With DFT-PBE, we obtain for a two-dimensional crystal of Sn3S2Se4 (in-plane strain: +0.8%, biaxial) a calculated minimum direct band gap of 0.910 eV.
With SevenNet-0 (machine-learned potential), we obtain for α-LiAlO2 (biaxially strained by +2% in the (0001) plane, cell otherwise fixed) an E_strained − E_unstrained of 8.496 meV atom⁻¹ and a mean biaxial stress (tension positive) of 7.816 GPa.
Measurements on unstrained HgTe (F-43m) find a volume of 33.70 Å³/atom (diffraction). With MACE-MPA-0 (machine-learned potential), we obtain for HgTe (F-43m) (+0.8% uniaxial strain along [110]) a cell volume per atom of 37 Å3/atom.
Calculations on WMoN2I2 (P-6m2) with DFT (LDA) yield a density of electronic states g(E) within roughly 0.2 eV on either side of the Fermi level of 0.416 states/eV per atom.
Calculations on TiTaNbN3 (Imm2) with DFT-PBEsol yield a density of electronic states g(E) within roughly 0.2 eV on either side of the Fermi level of 0.415 states/eV per atom.
Experiment gives Co2SiO4 (Pnma) a formation enthalpy of -353 kcal/mol (single crystal, 298 K). With DFT (LDA), we obtain for Co2SiO4 (I-42m) a ΔHf of -1.7 eV per atom.
Calculations on Fe3Mn (R-3m) with DFT (LDA) yield a D_calc of 8.942 g/cm3, an average nearest-neighbor distance ⟨dNN⟩ of 2.360 Å, a lattice constant a of 7.787 Å, a cell length c of 2.360 Å and a mean bond length between the Mn site and its 8 nearest neighbours of 2.376 Å.
With DFT-PBE, we obtain for Y2Sc3AlN6 (Cm) a harmonic mean of the directional hole effective masses of 0.508 m_e.
With CHGNet 0.3.0 (machine-learned potential), we obtain for Li3Fe3TeO8 (R-3m) (+1.6% uniaxial strain parallel to [0001]) an E_strained − E_unstrained of 0.544 meV atom⁻¹ and a uniaxial stress σ (positive in tension) of 1.044 GPa.
Calculations on SnPt2Te6 (P-3m1) (-2.4% uniaxial strain parallel to [0001]) with DFT (LDA) yield a calculated E_gap of 0.0 eV.
With DFT-r2SCAN, we obtain for TiNb2Mo5 (Cm) a calculated E_gap of 0.0 eV.
Calculations on ZrS2 (P-3m1) with GW (G0W0 from PBE) yield a calculated minimum direct band gap of 2.378 eV.
With r2SCAN+rVV10, we obtain for CuC6 (P6/mmm) a density of electronic states g(E) within roughly 0.2 eV on either side of the Fermi level of 0.225 states/eV per atom.
Calculations on Ru2PAs (Pmc21) (+4.5% shear strain between [010] and [001]) with PET-MAD-S 1.6 (machine-learned potential) yield an E_strained − E_unstrained of 6.806 meV atom⁻¹ and a σ_shear of 3.054 GPa.
Calculations on PdNiSi2 (Pmm2) (-0.75% uniaxial strain parallel to [001]) with DFT-PBE (remark: doubtful) yield a cell volume per atom of 13 Å3/atom.
With DFT-PBE, we obtain for MnPt (Pm-3m) (remark: not the ground state) a net spin moment of 2.2 μB per atom.
With LAK, we obtain for MoCrO6 (Amm2) (-1.5% biaxial strain in the (001) plane) a harmonic mean of the directional hole effective masses of 1.542 m_e.
Calculations on PdCuIn4 (I422) with MACE-MPA-0 (machine-learned potential) (remark: without LO-TO splitting) yield a top zone-centre optical mode of 177 cm-1.
Calculations on FePtNi2 (P-6m2) (+1.2% uniaxial strain parallel to [1-100]) with AM05 yield a net spin moment of 1.1 μB per atom.
Calculations on Ba2TiRuO6 (Pmm2) (+0.75% [010]/[100] shear strain) with DFT-PBEsol yield an average nearest-neighbor distance ⟨dNN⟩ of 2.141 Å, a minimum first-shell distance around Ti of 1.961 Å and a first-shell Ti bond distance (max.) of 2.007 Å.
Calculations on BaSrZr2O6 (Pmm2) with MS2 (remark: doubtful: the cell's symmetry or starting geometry may have kept it from a lower structure) yield a calculated E_gap of 3.6 eV.
Calculations on Pb2ZrTiO6 (P4mm) (+1% uniaxial strain along [100]) with DFT-PBE (remark: doubtful) yield an electron band mass of 0.91 m_e.
Calculations on Co9Ag2Cu (Pm) with EAM (force field) (remark: without LO-TO splitting) yield a top zone-centre optical mode of 300 cm-1.
With DFT-PBE, we obtain for LaPt2Si2 (P4/nmm) (+3.6% [001]/[110] shear strain) an average nearest-neighbor distance ⟨dNN⟩ of 2.621 Å, a minimum first-shell distance around Pt of 2.461 Å and a first-shell Pt bond distance (max.) of 2.533 Å.